We ran OFR2 on rhombohedral Zr2GaN (space group #166) and found that its volume is 16 Å³ per atom.

When tetragonal SrPtAl2Si (space group #107) is calculated with r2SCAN, the volume is 20 Å³ per atom.

We ran r2SCAN on monoclinic Na4AgF4Br (space group #8) and found that its volume is 16 Å³ per atom.

When monoclinic SrAgO2 (space group #12) (uniaxially strained by +2.4% along [001]) is calculated with LDA, the volume is 15 Å³ per atom.

We ran WC on trigonal MgCd2Bi2 (space group #164) and found that its volume is 28 Å³ per atom.

When trigonal HfMo3Ga2C2 (space group #156) is calculated with SevenNet-l3i5 (machine-learned potential), the volume is 14 Å³ per atom.

When MgIn2SnO6 (space group P-3m1) is calculated with PET-OMat-S+D3(BJ) (machine-learned potential), the volume is 13 Å³ per atom.

When tetragonal ordered Mg0.5Zn0.5O (space group #115) (ε_biax = -1.5% in the (001) plane) is calculated with MS2, the volume is 12 Å³ per atom.

We ran PBEsol on rhombohedral La2ZnPdO6 (space group #148) and found that its volume is 12 Å³ per atom.

When orthorhombic Sr3CaAu4Sb4 (space group #42) is calculated with PET-OMAD-S (machine-learned potential), the volume is 27 Å³ per atom.

When A15 Mo3Si is calculated with TM, the volume is 15 Å³ per atom. Experimentally, it has a volume of 14.58 Å³/atom (diffraction).

We ran r2SCAN+D3(BJ) on monoclinic CaClI (space group #12) (uniaxially strained by -3% along [001]) and found that its volume is 34 Å³ per atom.

We ran PBEsol on Li3NbO4 (space group I4/mmm) and found that its volume is 9 Å³ per atom. As measured, Li3NbO4 (C2/m) has a volume of 9.48 Å³/atom (300 K, diffraction).

We ran r2SCAN on cubic Y2RhPd (space group #225) and found that its volume is 21 Å³ per atom.

When tetragonal Pd5Ni (space group #123) is calculated with AM05, the volume is 14 Å³ per atom.

When Mo2Si3C5 (space group R3m) is calculated with PBEsol, the volume is 11 Å³ per atom.